formula, space group, system, theory, remark, result, experiment
Al2Cu, "P-3m1, no. 164", +4.5% isotropic strain within the (11-20) plane, DFT-PBE, -, lowest Γ-point phonon frequency excluding acoustic modes (imaginary reported as negative) 123.1 cm-1, -
WTe2, -, sheet, rSCAN, -, electron affinity 3.79 eV, -
orthorhombic Bi2SiO5, "Cmc2_1, no. 36", shear strain of +3.6% between the [001] and [100] directions, PBE+D3(BJ), -, calculated minimum direct band gap 2.695 eV, -
Ga5AlN6, "Cm, no. 8", -0.8% isotropic strain within the (001) plane, DFT-PBEsol, -, energy relative to the unstrained structure 1.699 meV per atom; average of the two in-plane principal stresses (tension taken as positive) -2.933 GPa, -
Ti3Mo3C2O4, "P-3m1, no. 164", -, PET-OMAD-S (machine-learned potential), without LO-TO splitting, maximum zone-center phonon frequency (no LO-TO splitting) 688 cm-1, -
ScBi2FeO6, "R3, no. 146", at 20 GPa, WC, -, "near-Fermi-level density of states (DOS, window half-width ≈ 0.2 eV) 0.414 states/eV per atom; spin polarization near EF -99.98 %; maximum local spin moment 0.807 μB", -
AuCrC2O6, "R-3, no. 148", -, DFT (LDA), doubtful, magnetization M 0.30 μB per atom, -
PtAl2, "Fm-3m, no. 225", with the lattice vectors of PtIn2, DFT-PBEsol, -, "near-Fermi-level density of states (DOS, window half-width ≈ 0.2 eV) 0.453 states/eV per atom; Fermi-surface average of vF 9.300 10⁵ m/s; Voigt–Reuss–Hill shear modulus 30.94 GPa; VRH Young's modulus 73.46 GPa; elastic stiffness constant C11 73.66 GPa; elastic stiffness constant C12 21.84 GPa", -
L10 FePd, -, -, revPBE, doubtful: it includes the strain energy of another functional's geometry, relative energy E_rel vs. the CuPt-type polymorph -73.35 meV per atom, -
KCl, -, -, DFT-PBEsol, -, volume per atom 30.5 A^3/atom, "volume 31.08 Å³/atom (298 K, diffraction)"
Li13Sn5, "P-3m1, no. 164", -, MS2, -, calculated energy gap 0.00 eV, -
HfZr4O10, "R-3m, no. 166", -, DFT-PBE, -, directional harmonic mean hole mass ⟨1/mh*⟩⁻¹ 0.720 m0, -
Mn2IrCoGe2, P-6m2, -, optB88-vdW, doubtful: it includes the strain energy of another functional's geometry, formation energy -0.05 eV per atom, -
In3AlP4, "Amm2, no. 38", -, DFT-PBE, -, formation energy -0.31 eV per atom, -
TiWNiCu, "P4mm, no. 99", -, PET-OMat-S (machine-learned potential), without LO-TO splitting, maximum zone-center phonon frequency (no LO-TO splitting) 275 cm-1, -
rhombohedral In2O3, -, -, DFT-PBE, -, theoretical density 6.960 g/cm3; average nearest-neighbor distance 2.156 Å; unit cell dimension a 5.578 Å; length of lattice vector c 14.75 Å; shortest interatomic distance involving In 2.156 Å, "density 7.31 g/cm³ (rhombohedral), a = 5.49, c = 14.52 Å (corundum type)"
CaInAs, "P6_3/mmc, no. 194", -, DFT-r2SCAN, -, volume per atom 25.6 A^3/atom, -
2H-NbTe2, P63/mmc, -, vdW-DF-C09, -, elastic stiffness constant C33 73.80 GPa; elastic stiffness constant C44 18.06 GPa; ν (Hill average) 0.267, -
hcp Pt, "P6_3/mmc, no. 194", -, DFT-PBEsol, doubtful: it includes the strain energy of another functional's geometry, E − E_fcc 63.89 meV per atom, -
SnSi5C6, "C2, no. 5", -, DFT-PBE, -, calculated minimum direct band gap 1.525 eV, -
AlBP2, "Cm, no. 8", -, DFT-PBEsol, -, "near-Fermi-level density of states (DOS, window half-width ≈ 0.4 eV) 0.146 states/eV per atom", -
CoFe, Cmmm, -2% biaxial strain in the (001) plane, DFT-PBEsol, -, magnetization M 2.14 μB per atom, "unstrained CoFe (ordered CsCl type, Pm-3m): saturation moment per atom 2.5 μB (298 K, atomically ordered, approximate value)"
TiNbO4, "P2_1, no. 4", -, DFT-PBE, doubtful: it includes the strain energy of another functional's geometry, formation energy -2.90 eV per atom, -
ScB3N4, "C2/m, no. 12", -, rev-vdW-DF2, -, theoretical density 3.178 g/cm3; average nearest-neighbor distance 1.534 Å; unit cell dimension a 11.38 Å; unit-cell parameter b 2.578 Å; length of lattice vector c 9.882 Å; lattice angle β of the conventional cell 105.9 °, -